Simulation summary

K2SnS3 in Pnma by r2SCAN meta-GGA → mean atomic volume 28.9 Å³/atom
Ti5B2C3 in Cmmm by r2SCAN meta-GGA → mean atomic volume 10.5 Å³/atom
Ir2(SO4)3 in P21/c by HSE06 hybrid DFT → mean atomic volume 12.0 Å³/atom
AgAu2V3O12 in C2/c by r2SCAN+U → mean atomic volume 15.4 Å³/atom
GeSi8 in F-43m by HSE06 hybrid DFT → mean atomic volume 20.4 Å³/atom
Mg2Pd6B in P-3m1 by r2SCAN meta-GGA → mean atomic volume 14.6 Å³/atom
Zn23PdO24 in C2/m by r2SCAN meta-GGA → mean atomic volume 9.8 Å³/atom
Pb2SeF2 in I4/mmm by r2SCAN+rVV10 → mean atomic volume 20.3 Å³/atom
CsGaAl2As2Te2 in P42/mmc by HSE06+D3 → mean atomic volume 27.9 Å³/atom
K2Ba4C12H7 in P-3m1 by r2SCAN+rVV10 → mean atomic volume 15.0 Å³/atom
Ga2Al2C in R-3m by r2SCAN meta-GGA → mean atomic volume 13.9 Å³/atom
Ba2CrS4 in P21/m by r2SCAN meta-GGA → mean atomic volume 27.5 Å³/atom
RbK2VSe3S in Pnma by r2SCAN+rVV10 → mean atomic volume 30.1 Å³/atom
Zr2CO in C2/c by r2SCAN meta-GGA → mean atomic volume 12.6 Å³/atom
Mn5B2As in I4/mcm by r2SCAN meta-GGA → mean atomic volume 10.6 Å³/atom
Li2Ni2B in Pbam by r2SCAN meta-GGA → mean atomic volume 10.9 Å³/atom
Pd3Au2Hg2Cd4 in Cmmm by GGA-PBEsol → mean atomic volume 17.9 Å³/atom
SnS in R-3m by HSE06+D3 → mean atomic volume 24.8 Å³/atom [experimental value: SnS (Pnma): volume = 24.19 Å³/atom (diffraction)]
CsLiO in Cmce by optB86b-vdW → mean atomic volume 19.6 Å³/atom
Ag3Ga2O6 in C2/m by r2SCAN meta-GGA → mean atomic volume 12.4 Å³/atom
Tl4Sr8GaNb10ReO40 in P4/m by r2SCAN meta-GGA → mean atomic volume 14.5 Å³/atom
SrPbBi2 in P4/mmm by r2SCAN+rVV10 → mean atomic volume 31.6 Å³/atom
Ca7Mg2N6 in C2/m by r2SCAN+U → mean atomic volume 15.6 Å³/atom
marcasite-type NiSe2 in Pnnm by r2SCAN+rVV10 → mean atomic volume 18.4 Å³/atom [experimental value: NiSe2 (Pa-3): volume = 17.67 Å³/atom (diffraction)]
GeV16S24 in P-1 by r2SCAN meta-GGA → mean atomic volume 17.6 Å³/atom
ordered Mg2.8125Cd0.1875N2 in R3 by r2SCANh → mean atomic volume 12.4 Å³/atom
KLiY2Ge2S6 in P21/m by GGA-PBEsol → mean atomic volume 23.0 Å³/atom
Cs3BS3 in P21/c by r2SCAN meta-GGA → mean atomic volume 35.5 Å³/atom [experimental value: volume = 33.02 Å³/atom (diffraction)]
Li2RhAs in F-43m by r2SCAN+rVV10 → mean atomic volume 12.8 Å³/atom
CuMn15Se15I in Cm by HSE06 hybrid DFT → mean atomic volume 26.0 Å³/atom
Ag8AuTa7F48 in C2/m by r2SCAN meta-GGA → mean atomic volume 14.4 Å³/atom
RbSrSb in P4/nmm by r2SCAN+rVV10 → mean atomic volume 45.0 Å³/atom